Calculated properties

formula & symmetry & system & measured & functional & volume [Å³/atom] \\
\hline
Li2LaNi & Cmcm & - & - & PBEsol & 20 \\
Re & P63/mmc & - & - & MS0 & 14 \\
Co$_{2}$Si$_{2}$Zr & I4/mmm, No. 139 & - & - & MS1 & 13 \\
BaAu2AlSn & P4/nmm & at 1 GPa & - & TM & 23 \\
ordered Ta$_{1.5}$Nb$_{0.5}$WAg & Pmm2, No. 25 & 3 GPa & - & MACE-MPA-0 (machine-learned potential) & 17 \\
Al$_{2}$NbNi$_{4}$Sc & P$\bar{6}$m2, No. 187 & - & - & PBEsol & 14 \\
C$_{18}$H$_{12}$IN$_{3}$O$_{3}$ & P$\bar{1}$, No. 2 & - & - & r2SCAN+D3(BJ)-ATM & 11 \\
ordered Hg$_{0.2}$Mg$_{0.8}$S & I$\bar{4}$, No. 82 & - & - & HSE06 & 23 \\
C13H12N2O2 & P-1 & - & volume 10.06 Å³/atom (298 K, diffraction) & HSE06+D3 & 9 \\
Sr2ZrPt3Sb4 & P-4m2 & -1.2% biaxial strain in the (001) plane & - & r2SCAN & 24 \\
ordered Cd$_{0.5}$Hg$_{0.5}$VO$_{3}$ & P1, No. 1 & - & - & PET-OMat-S (machine-learned potential) & 20 \\
Eu$_{3}$SnTe$_{5}$Zn & R3m, No. 160 & biaxially strained by +1.5% in the (0001) plane & - & MACE-MPA-0 (machine-learned potential) & 33 \\
indium monoantimonide (InSb) & P4$_{2}$/mnm, No. 136 & - & InSb (F-43m): volume 33.85 Å³/atom (diffraction) & SOGGA & 36 \\
RuCoNi2Si8 & R-3m & - & - & MACE-MPA-0 (machine-learned potential) & 14 \\
chalcopyrite copper indium ditelluride & - & biaxially strained by +2% in the (001) plane & unstrained CuInTe2 (I-42d): volume 29.33 Å³/atom (diffraction) & CHGNet 0.3.0 (machine-learned potential) & 31 \\
ordered Sn$_{0.4}$Ge$_{0.6}$Se & Immm, No. 71 & - & - & r2SCAN & 24 \\